With PBEsol+U, we obtain for triclinic CuMnO2 (P-1, #2) (uniaxial strain ∥ [100]: +0.5%) a largest spin moment on one atom of 3.809 μB. Experiment gives unstrained CuMnO2 (triclinic, magnetically ordered, P-1) an ordered moment of 3.05 μB (powder, for Mn, earlier neutron diffraction). Calculations on cubic Ba2CrO6U (Fm-3m, #225) with PBEsol+U yield a largest spin moment on one atom of 2.554 μB. Calculations on Gd3Al5O12 (Ia-3d) with mTASK yield a largest spin moment on one atom of 6.771 μB. With optB86b-vdW, we obtain for triclinic C12H11Cl3CoN6 (P-1, #2) (under 0.5 GPa) a largest spin moment on one atom of 2.406 μB. Calculations on perovskite F3MnTl with B3PW91 yield a largest spin moment on one atom of 4.604 μB. When it is measured, the ordered moment is 4.9 μB (for Mn, neutron powder diffraction). Calculations on trigonal F6KMnV (P312, #149) with rev-vdW-DF2+U yield a largest spin moment on one atom of 4.690 μB. With PBEsol+SOC, we obtain for trigonal AgAuCe2Si2 (P3m1, #156) a largest spin moment on one atom of 0.672 μB and a largest orbital moment on one atom, in size of 0.569 μB. Calculations on triclinic CoO7S2 (P-1, #2) with r²SCAN yield a largest spin moment on one atom of 2.741 μB. With HSE12, we obtain for HfVSn2S8 (P3m1) a largest spin moment on one atom of 1.202 μB. Calculations on FrCrS2 (R-3m) (spins up-up-down-down) with TASK yield a largest spin moment on one atom of 3.278 μB. Calculations on hexagonal BaMoSe3 (P63/mmc, #194) (under 2 GPa) with HSE yield a largest spin moment on one atom of 1.513 μB. With r²SCAN, we obtain for monoclinic Br7ClMo2 (Cm, #8) a largest spin moment on one atom of 0.796 μB. With GGA-PBEsol, we obtain for orthorhombic NiO6Sr2Te (Immm, #71) (uud state) a largest spin moment on one atom of 1.464 μB and an energy relative to the parallel start of -121.6 meV per Ni atom. With r²SCAN, we obtain for Mg2MnTeO6 (P1) (spins parallel) a largest spin moment on one atom of 4.483 μB. Calculations on Fe6ZnSi (R-3m) with DFT-LDA yield a largest spin moment on one atom of 2.410 μB. Calculations on trigonal Ba2MnO3 (P-3m1, #164) (under 16 GPa) with HSE03 yield a largest spin moment on one atom of 4.545 μB. Calculations on NiLi2Mn2O6 (R3) with B1WC yield a largest spin moment on one atom of 2.854 μB. With HISS, we obtain for monoclinic CoSe8V4 (C2/m, #12) (lattice parameters set to Ti4CoSe8 values) a largest spin moment on one atom of 1.859 μB. With HSE, we obtain for tetragonal BaMnO4Pb (I4mm, #107) (remark: doubtful: the result may have an error that comes from the set-up or the analysis) a largest spin moment on one atom of 2.674 μB. With SCAN0, we obtain for Gd2CN2O2 (P-3m1) a largest spin moment on one atom of 6.868 μB. With PBEsol+U, we obtain for tetragonal Cl4Li2Mn (I-4, #82) (spin-parallel state) a largest spin moment on one atom of 4.573 μB. Calculations on monoclinic C14H20CuF12N2O2 (P2/c, #13) with r²SCAN yield a largest spin moment on one atom of 0.620 μB. Calculations on rhombohedral CaCrF6 (R-3, #148) with r²SCAN yield a largest spin moment on one atom of 1.724 μB. Calculations on tetragonal MnPb4Se2Te3 (I4mm, #107) with GGA-PBEsol (remark: not the ground state) yield a largest spin moment on one atom of 4.375 μB. Calculations on PbMnZnF6 (P312) with B3LYP yield a largest spin moment on one atom of 4.616 μB. Calculations on cubic Hg3MnSe4 (P-43m, #215) (under biaxial strain of -0.5% in the (111) plane) with HSE yield a largest spin moment on one atom of 4.437 μB. Calculations on orthorhombic BiFe2O8Sb (Immm, #71) with HLE17 yield a largest spin moment on one atom of 4.039 μB. With GGA-PBE, we obtain for hexagonal Mn2Ni3Y (P6/mmm, #191) a largest spin moment on one atom of 3.340 μB. With GGA-PBEsol, we obtain for rhombohedral BaCoLa2O12SrTe2 (R3, #146) a largest spin moment on one atom of 2.495 μB. With GGA-PBEsol, we obtain for rhombohedral CaF6Re (R-3m, #166) a largest spin moment on one atom of 1.681 μB. Calculations on monoclinic O4Se (C2/c, #15) with rVV10 (remark: not the ground state) yield a largest spin moment on one atom of 0.472 μB. Calculations on Ba2RuFeO6 (Fm-3m) with r2SCAN+rVV10 yield a largest spin moment on one atom of 4.042 μB.